Calculated properties

PrFe2GaSb [I4mm] by LDA (remark: doubtful) => volume 18 Å³/atom
zinc-blende cadmium sulphide [No. 216], biaxially strained by -2% in the (001) plane by PET-OMat-S (machine-learned potential) => volume 26 Å³/atom; vs measured: unstrained CdS (F-43m): volume 24.81 Å³/atom (diffraction)
MoSSe [No. 186] by PBEsol (remark: doubtful: it includes the strain energy of another functional's geometry) => formation energy -0.9 eV/atom
cubic sodium borohydride [No. 216] by PBEsol => lowest optical phonon at the zone centre (negative if imaginary) 154.8 cm⁻¹, mean electronic relative permittivity 2.680, long-wavelength refractive index (mean over directions) 1.637, birefringence (extraordinary less ordinary index) 0.000; vs measured: NaBH4 (Fm-3m): refractive index 1.547 (at 589 nm)